r²SCAN gives Nb5B6 [Cmmm] (-1.6% biaxial strain in the (100) plane) a lattice constant a of 3.182 Å, a lattice constant b of 22.43 Å, a lattice constant c of 3.251 Å, a density of 7.579 g/cm³, a mean distance to the nearest neighbour of 2.087 Å and a shortest distance from B to its first shell of neighbours of 1.777 Å. HSE06 predicts that As1 F5 Fr2 O1 [I4mm] (external pressure of 3 GPa) has a computed smallest direct gap of 5.377 eV and a hole mass (harmonic mean over directions) of 1.915 m_e. GGA-PBEsol gives NaScTi2O6 [R3] a lowest optical phonon at the zone centre (negative if imaginary) of 165.3 cm⁻¹, a mean electronic relative permittivity of 5.762, a long-wavelength refractive index (mean over directions) of 2.400 and a birefringence (extraordinary less ordinary index) of -0.135. r²SCAN gives Hf2 Mn3 Mo1 [R-3m] (remark: doubtful) a net moment of 0.7 μB/atom. r²SCAN predicts that H1 Li3 Se1 [Pm-3m] (remark: doubtful) has a volume of 12 Å³/atom. B3LYP+SOC predicts that Sb2 Se2 Te1 [R-3m] (ε_[0001] = +1%, uniaxial) has a computed smallest direct gap of 1.053 eV. rev-vdW-DF2 gives gray As [R-3m] (at 1 GPa) a volume of 21 Å³/atom. When As (R-3m) at ambient pressure is measured, the volume is 21.53 Å³/atom (diffraction). HSE06 predicts that Ag2 Cl6 Na1 Sc1 [R3] (external pressure of 1.5 GPa) has a computed smallest direct gap of 4.600 eV. r²SCAN+rVV10 gives Ir4 Ni1 Pt1 [Pm] a density of states within about 0.4 eV of the Fermi level of 1.245 states/eV per atom, a spin polarisation near the Fermi level of -11.71 % and a largest spin moment on one atom of 0.943 μB. AM05 predicts that Ca3 O9 Ti2 Zr1 [P-3m1] has a hole mass (harmonic mean over directions) of 1.300 m_e. N12 predicts that Al3 Nb2 Ni1 [R-3m] has a density of states within about 0.2 eV of the Fermi level of 0.628 states/eV per atom. mBEEF gives Ba1 Ge1 Na2 S1 Se3 [Cm] a computed band gap of 2.4 eV.